Simulation summary

| formula | symmetry | system | method | remark | result | experimental value |
|---|---|---|---|---|---|---|
| Ca2LaCu4Ga2 | C2/m | neutral Ca vacancy, 27-atom cell, from the pure elements | PET-OMat-S (machine-learned potential) | - | defect formation enthalpy ΔHf 2.0 eV | - |
| NiPt2Fe3 | No. 123 | (110) surface, 7.5 Å film | PBEsol | - | E_vac − EF 5.0 eV | - |
| Sr4N2HBr | No. 166 | neutral Va_Sr (3-fold site), 32-atom cell, from the pure elements | PBEsol | - | defect formation enthalpy ΔHf 4.6 eV | - |
| Pt4Co5 | No. 139 | - | HSE06 | - | largest local spin magnetic moment μ_spin 2.330 Bohr magnetons | - |
| InAuMg | No. 189 | neutral Mg_Au (next to 3 In and 6 Mg), 27-atom cell | r2SCAN | - | mean radial displacement of the defect's first coordination shell (positive outward) 0.124 Å; largest displacement magnitude among host-lattice atoms 0.351 Å | - |
| Zn2BaSi2 | No. 139 | neutral O_i, 25-atom cell, from the pure elements | HSE06 | doubtful: it includes the strain energy of another functional's geometry | defect formation enthalpy ΔHf -2.1 eV | - |
| Bi2Ge3O9 | No. 176 | - | DD-PBE0 | - | calculated widest DOS gap near the Fermi level EF 5.655 eV; calculated highest occupied to lowest unoccupied eigenvalue gap 5.655 eV | - |
| Al2Hf3 | No. 136 | (100) surface, 3.7 Å film | r2SCAN+SOC | doubtful: it includes the strain energy of another functional's geometry | surface energy γ 2.2 J m⁻² | - |
| SnAuHf4N2 | No. 187 | neutral Va_Sn, 32-atom cell, from the pure elements | r2SCAN | - | defect formation enthalpy ΔHf 1.7 eV | - |
| Au6SrGe | No. 166 | - | PBEsol | - | atomic volume 21 Å3/atom | - |
| Al6AsSb5 | C2 | (100) surface, 6.4 Å film | HSE12 | doubtful: it includes the strain energy of another functional's geometry | surface energy γ 0.7 J m⁻² | - |
| Heusler AlNi2Hf | No. 225 | (110) surface, 8.5 Å film | HSE12s+SOC | - | calculated band-gap energy 0.0 eV | bulk AlNi2Hf (Fm-3m): band gap 0 eV (a metal, no gap) |